First-principles data

K2ThF6 in P-62m was studied in r2SCAN, where its length of lattice vector a equals 6.561 Å, its cell length c equals 3.818 Å, its crystal density equals 4.949 g/cc and its mean nearest-neighbour (NN) spacing equals 2.406 Å. When it is measured, a = 6.565, c = 3.815 Å (β1, hexagonal) and the density is 4910 kg/m³ (hexagonal).

TaHfSe4 in P2/m was studied in PBE+D3(BJ), where its bulk modulus B0 equals 42 GPa.

Ta2O5 in Pmm2 (+1.5% uniaxial strain along [010]) was studied in PBEsol, where its calculated minimum direct energy gap equals 2.605 eV. Experiment gives unstrained Ta2O5 (Amm2) a band gap of 4.0 eV (powder, diffuse reflectance).

Within r2SCAN, Pd is found to have a density of electronic states g(E) within roughly 0.2 eV on either side of the Fermi level of 2.049 states/eV per atom, a Fermi-surface average of vF of 2.931 10⁵ m/s, a Voigt–Reuss–Hill shear modulus of 42.46 GPa, a Young's modulus (Voigt–Reuss–Hill average) of 118.3 GPa, a second-order elastic constant C11 of 215.5 GPa and a second-order elastic constant C12 of 170.8 GPa. In experiments on it, the shear modulus is 50 GPa (fcc, 298 K, annealed), the Young's modulus is 117 GPa (cold worked), the C11 is 234.1 GPa (fcc, 0 K) and the C12 is 176.04 GPa (fcc, single crystal, 300 K, adiabatic).

Ta2WN3 in R32 was studied in LDA, where its density of electronic states g(E) within roughly 0.2 eV on either side of the Fermi level equals 0.343 states/eV per atom, its Voigt–Reuss–Hill shear modulus equals 229.3 GPa, its Young's modulus (Voigt–Reuss–Hill average) equals 576.6 GPa, its second-order elastic constant C11 equals 694.6 GPa, its second-order elastic constant C12 equals 224.9 GPa and its second-order elastic constant C13 equals 223.7 GPa.

Within PET-OMAD-S (machine-learned potential), MoRh in R-3m (-1% biaxial strain in the (0001) plane) is found to have a lowest optical phonon frequency at Γ (imaginary shown as negative) of 122.9 cm^-1.

Within revPBE+D3, CdZn2Te3 in C2221 is found to have a vt (polycrystal) of 1.686 km/s and a Debye temperature derived from elastic moduli of 179.7 K.

Within r2SCAN, Fe3NiB2 in Fmm2 is found to have a density of electronic states g(E) within roughly 0.2 eV on either side of the Fermi level of 0.416 states/eV per atom, a spin polarisation near the Fermi level of -31.85 % and a largest single-site spin moment (m_max) of 2.397 Bohr magnetons.